First-principles data

At the DFT-PBE level, Ni$_6$AlSn$_6$ (P6/mmm, No. 191) shows a maximum local spin moment of 0.000 μ_B. At the DFT (LDA) level, nickel phosphorus trisulfide (C2/m, No. 12) (-1% biaxial strain in the (001) plane) shows a maximum local spin moment of 0.904 μ_B, an elastic strain energy of 2.282 meV per atom and a half-trace of the in-plane stress tensor (compression negative) of -2.188 GPa. Measurements on unstrained NiPS3 (monoclinic layered honeycomb, C2/m) find an ordered moment of 1.05 μB (for Ni, quoted from earlier experiment). At the DFT-PBE level, InCrO3 (R3c) (+1% biaxial strain in the (10-10) plane) shows a maximum local spin moment of 2.425 μ_B, an elastic strain energy of 1.515 meV per atom and a half-trace of the in-plane stress tensor (compression negative) of 2.585 GPa. When unstrained InCrO3 (Pnma) is measured, the ordered moment is 2.5 μB (for Cr, 1.5 K, neutron powder diffraction). At the DFT-PBEsol level, Mn$_2$PtPd (Pmmm, No. 47) (+2.4% uniaxial strain along [100]) shows a maximum local spin moment of 3.591 μ_B, an elastic strain energy of 4.384 meV per atom and a σ (uniaxial, tension positive) of 4.103 GPa. In experiments on unstrained Mn2PtPd (L1_0 (CuAu-I type), Pt/Pd disordered, P4/mmm), the ordered moment is 4.093 μB (for Mn, 296 K, neutron powder diffraction). At the PBEsol+U level, CaCoSi$_2$O$_6$ (C2/c, No. 15) (+2% uniaxial strain along [010], other dimensions held) shows a maximum local spin moment of 2.663 μ_B. As measured, unstrained CaCoSi2O6 (C2/c) has an ordered moment of 3.3 μB (for Co, neutron powder diffraction). At the PBE+U level, ordered Ba$_{1.5}$Sr$_{0.5}$NiO$_3$ (Cc, No. 9) shows a maximum local spin moment of 1.740 μ_B. At the LDA+U level, HfVO$_4$ (P2$_1$, No. 4) (spins ferromagnetic) shows a maximum local spin moment of 1.044 μ_B. At the DFT-PBE level, Mn$_3$Zn$_9$B$_5$ (P-62m, No. 189) shows a maximum local spin moment of 2.320 μ_B. At the DFT-r2SCAN level, rhombohedral bismuth ferrite (R3c, No. 161) shows a maximum local spin moment of 3.973 μ_B. As measured, it has an ordered moment of 3.7 μB (perovskite, for Fe, neutron diffraction). At the PBE+U level, MgFe3Si2O8 (C2/m) shows a maximum local spin moment of 3.730 μ_B. At the DFT-r2SCAN level, Na$_5$Mn$_4$FeO$_{10}$ (R-3m, No. 166) shows a maximum local spin moment of 4.130 μ_B. At the PBE+U level, Li$_2$Fe$_2$B$_2$O$_7$ (P-31c, No. 163) shows a maximum local spin moment of 4.200 μ_B. At the DFT-PBEsol level, M'-gadolinium tantalate (+3% biaxial strain in the (001) plane) shows a maximum local spin moment of 6.786 μ_B, an elastic strain energy of 16.30 meV per atom and a half-trace of the in-plane stress tensor (compression negative) of 6.860 GPa. At the DFT-PBE level, Zr9Cr4Ni (P63/mmc) shows a maximum local spin moment of 0.320 μ_B. According to DFT-PBE, W$_3$Mo$_2$Fe$_5$P$_6$ (Cm, No. 8) has a maximum local spin moment of 1.750 μ_B. At the DFT-PBE level, TaNb$_2$Fe$_3$Si$_3$ (Ima2, No. 46) shows a maximum local spin moment of 1.510 μ_B. According to DFT-r2SCAN, ordered Na$_{0.5}$Li$_{0.5}$MnO$_2$ (P2, No. 3) has a maximum local spin moment of 3.564 μ_B. According to HSEsol, a freestanding sheet of NdLaBr$_4$ has a maximum local spin moment of 3.512 μ_B. According to DFT-PBE, CaRuO$_2$S (P4/mmm, No. 123) (remark: doubtful) has a maximum local spin moment of 0.410 μ_B. According to PBE+U, SrCuMnF$_7$ (C2, No. 5) has a maximum local spin moment of 3.840 μ_B. At the DFT-HSE06 level, manganese sulfide (I-4m2, No. 119) (-1% biaxial strain in the (001) plane) shows a maximum local spin moment of 4.368 μ_B. As measured, unstrained MnS (α, Fm-3m) has an ordered moment of 5 μB (for Mn, 4.2 K). At the DFT-PBE level, LiCr$_2$InF$_8$ (I422, No. 97) (spins alternating (101) planes) shows a maximum local spin moment of 3.030 μ_B and an energy relative to the FM-initialized state of -2.98 meV per Cr atom. At the DFT (LDA) level, ordered MnS$_{0.5}$Se$_{0.5}$ (C2/m, No. 12) (+1.6% uniaxial strain along [001]) shows a maximum local spin moment of 3.870 μ_B and a directionally averaged hole effective mass (harmonic mean) of 0.217 mₑ. According to DFT-PBE, grattarolaite (Fe$_3$PO$_7$) (R3m, No. 160) (-1.5% biaxial strain in the (0001) plane) (remark: not the ground state) has a maximum local spin moment of 3.957 μ_B. Measurements on unstrained Fe3PO7 (rhombohedral, non-centrosymmetric, R3m) find an ordered moment of 4.3 μB (powder, for Fe).